Compound	Space group	Case	Functional	Remark	top zone-centre optical mode [1/cm]	lab value
L11 NiCu	R-3m	at 1.5 GPa	EAM (force field)	without LO-TO splitting	292	-
YNi₂Ge₂	#139	-	PET-OMat-S (machine-learned potential)	without LO-TO splitting	258	-
ordered Pt₂Ge₀.₅Sn₀.₅	#187	-	PET-MAD-S 1.6 (machine-learned potential)	without LO-TO splitting	221	-
cubic perovskite LaAlO₃	-	-1% biaxial strain in the (001) plane	optB86b-vdW	without LO-TO splitting	707	-
ScTlS2	P63/mmc	+2% biaxial strain in the (10-10) plane	DFT (r2SCAN)	without LO-TO splitting	364	-
BaGeF₆	#166	+2.4% biaxial strain in the (0001) plane	WC	without LO-TO splitting	566	-
MgGeN2	R3m	+0.75% biaxial strain in the (0001) plane	PET-OMat-S (machine-learned potential)	without LO-TO splitting	779	-
Sc₄IrCuZn₂	#166	-	DFT-PBEsol	without LO-TO splitting	249	-
zincblende BP	#216	+0.75% biaxial strain in the (001) plane	PET-OMat-S (machine-learned potential)	without LO-TO splitting	791	unstrained BP (zinc blende, F-43m): highest zone-centre phonon = 794 cm⁻¹ (300 K, Raman scattering)
InLiO	P4/mmm	+1.5% biaxial strain in the (001) plane	DFT (LDA)	without LO-TO splitting	380	-
Sc3GaH12	R-3m	-	DFT-PBEsol	without LO-TO splitting	1817	-
BC8 Si	-	-	PET-OMAD-S (machine-learned potential)	without LO-TO splitting	464	Si (diamond cubic, Fd-3m): highest zone-centre phonon = 520 cm⁻¹ (single crystal, micro-Raman)
Cu2PbZrTe4	Pm	-	PET-OMat-S (machine-learned potential)	without LO-TO splitting	183	-
CsKBrI	#99	-	PET-OMAD-S (machine-learned potential)	without LO-TO splitting	90	-
IrO2	P42/mnm	-	DFT (LDA)	without LO-TO splitting	794	highest zone-centre phonon = 752 cm⁻¹ (rutile, A1g, highest of Raman-active modes only, Raman scattering)
SnWS₂Se₂	#156	-	rVV10	without LO-TO splitting	328	-
orthorhombic CrB	-	+2% uniaxial strain along [010]	DFT (LDA)	without LO-TO splitting	854	-
marcasite FeS₂	-	-	DFT-PBE	without LO-TO splitting	454	highest zone-centre phonon = 455 cm⁻¹ (Raman scattering)
InAlAsSb	#25	+2.4% uniaxial strain along [001]	MACE-MPA-0+D3(BJ) (machine-learned potential)	without LO-TO splitting	315	-
ScGaAl2N4	P-42m	-	DFT-PBEsol	without LO-TO splitting	699	-
TiTaCu₆	#25	-	EAM (force field)	doubtful: it relaxed to a cell whose proportions differ from the given one's by over 8%; without LO-TO splitting	295	-
MnSe	Fm-3m	-	SevenNet-l3i5 (machine-learned potential)	not the ground state; without LO-TO splitting	160	-
Pd3Cu	Cmmm	-	PET-OMat-S (machine-learned potential)	without LO-TO splitting	241	-
NbWAl₆	#123	-	DFT (r2SCAN)	without LO-TO splitting	379	-